Computed values

Compound	Symmetry	System	Method	Calculated bandgap energy [eV]	measured
Fe4 Mo3 O14	P4_2/mcm, #132	-	r²SCAN+U	0.1	-
CaZnHf2N4	C2/m	-	r2SCAN meta-GGA	1.4	-
Hg1 I6 W1	P4_2/mcm, #132	-	r²SCAN+rVV10	0.0	-
Cr1 Ga6 Ti11	P-62m, #189	-	r2SCAN meta-GGA	0.0	-
Ni9 O10	P-1, #2	-	r²SCAN+U	0.4	-
Br2 C1 Sc2	P-3m1, #164	-	r2SCAN meta-GGA	1.0	-
Al1 In2 Mn1 O6	P-6m2, #187	-	HSE06 hybrid DFT	2.2	-
S1 Si1 Te1	I2_12_12_1, #24	-	HSE06 hybrid DFT	1.8	-
ZnAl2B2ON4	P21	-	r2SCAN meta-GGA	2.4	-
B3 H1 O5	P2_1, #4	-	HSE06 hybrid DFT	9.9	-
ordered Cs0.8Rb0.2Au	P4/mmm, #123	-	HSE06 hybrid DFT	1.0	-
Co1 O4 Te1	P2_1/c, #14	-	r2SCAN meta-GGA	0.3	band gap 2.42 eV (dirutile-type monoclinic, optical absorption spectroscopy)
As8 Be7 Mg5	C2/m, #12	-	HSE06 hybrid DFT	1.0	-
Mn2GaSi	P312	-	r2SCAN meta-GGA	0.0	-
MnGa3O6	P-1	-	r²SCAN+U	1.6	-
Fe1 In1 O3	Pna2_1, #33	-	r2SCAN meta-GGA	1.5	-
Mo1 N6 W2	R32, #155	-	HSE06 hybrid DFT	1.4	-
Cl12 Ga3 K1 Te8	R32, #155	start: HSE06	GW (G0W0 from HSE06)	3.0	-
Co2 Cr1 Nb1	Cmcm, #63	non-spin-polarized	r2SCAN meta-GGA	0.0	-
Al5 Ca2 F19	P2_1/m, #11	-	HSE06 hybrid DFT	9.3	-
NiZrWN4	P2/c	-	r2SCAN meta-GGA	0.2	-
Fe1 Mo1 O5 Rb1	P2_1, #4	-	HSE06 hybrid DFT	4.2	-
cadmium dibromide	Pa-3, #205	-	HSE06 hybrid DFT	2.3	CdBr2 (R-3m): optical gap 4.96 eV (lowest exciton absorption band)
Mg1 O4 Sc2	Fd-3m, #227	-	HSE06 hybrid DFT	5.7	-